DFT results

[PBEsol] CaSeO4 [I41/a]: calculated lowest direct band-gap energy E_dir = 3.426 eV
[GW (G0W0 from r²SCAN)] HgCr2O4 (mercury chromite) [#141]: calculated lowest direct band-gap energy E_dir = 2.189 eV
[HSE06] hexagonal molybdenum(IV) telluride, -0.75% biaxial strain in the (11-20) plane: calculated lowest direct band-gap energy E_dir = 1.411 eV, hole effective mass (harmonic mean over directions) = 1.181 m_e [experiment: MoTe2 (P63/mmc): smallest direct gap 1.06 eV (roughly, as the A exciton's energy, at an unstated temperature, by spectroscopic ellipsometry, on exfoliated multilayer flakes)]
[revTPSS] Mg2GeO4 (magnesium orthogermanate) [#36], on the lattice of Mg2SiO4: calculated lowest direct band-gap energy E_dir = 4.330 eV [experiment: Mg2GeO4 (spinel, Fd-3m): optical gap 5.1 eV (film, spectroscopic ellipsometry)]
[HSE06] C-type lutetium disilicate: calculated lowest direct band-gap energy E_dir = 6.523 eV [experiment: optical gap 7.15 eV (10 K, exciton peak in synchrotron VUV luminescence excitation)]
[HISS+SOC] Mg2Pb3S5 [#139], on the lattice of Pb3Cd2S5: calculated lowest direct band-gap energy E_dir = 0.856 eV
[HSEsol] Mo3Se4Te2 [#187]: calculated lowest direct band-gap energy E_dir = 1.017 eV
[HSE06] Zn4MgSe4Te [#44], -1.2% biaxial strain in the (001) plane: calculated lowest direct band-gap energy E_dir = 2.203 eV
[HSE06] Ga4SbAs3 [P63mc]: calculated lowest direct band-gap energy E_dir = 0.914 eV [experiment: GaAs0.75Sb0.25 (alloy, F-43m): band gap 1.08 eV (film, 300 K, photoemission)]
[N12-SX] HfCdF6 [#148], at 6 GPa: calculated lowest direct band-gap energy E_dir = 8.259 eV
[HSE06] MgB2GeO6 [#148], at 8 GPa: calculated lowest direct band-gap energy E_dir = 7.194 eV, optical transition energy (median) = 14.91 eV
[DD-RSH-CAM] Sn3P4 [#215]: calculated lowest direct band-gap energy E_dir = 1.454 eV, optical transition energy (median) = 4.139 eV